Computed values

crystal & symmetry & system & method & cell volume per atom [Å³ per atom] & expt. \\
\hline
orthorhombic ordered ScZn0.75Cd0.25Sn & Imm2, #44 & - & HSE & 21 & - \\
trigonal Ca2MgSe3 & P-3m1, #164 & - & DFT-LDA & 23 & - \\
cubic Ti7Ge & Pm-3, #200 & - & r²SCAN & 17 & - \\
L12 PtPd3 & Pm-3m, #221 & - & DFT-LDA & 14 & - \\
tetragonal BaFe2P2 & I4/mmm, #139 & - & PET-OMAD-S (machine-learned potential) & 17 & volume 18.35 Å³/atom (diffraction) \\
monoclinic Pb5Si3 & Cm, #8 & - & WC & 33 & - \\
B2 rhodium aluminide & Pm-3m, #221 & under biaxial strain of -1% in the (110) plane & r2SCAN+rVV10 & 13 & - \\
KMgPCl6 & P312 & +2.4% biaxial strain in the (10-10) plane & SevenNet-0+D3(BJ) (machine-learned potential) & 28 & - \\